Computed values

With r²SCAN, we obtain for famatinite-type In<sub>3</sub>GaAs<sub>4</sub> (I-42m) a theoretical smallest direct gap of 0.223 eV. Experimentally, In0.75Ga0.25As (alloy, F-43m) has a band gap of 0.57 eV (12 K, band-to-band photoluminescence peak).
With DD-r²SCANH, we obtain for Sc2Si2O7 (P21/c) a theoretical band gap of 8.08 eV.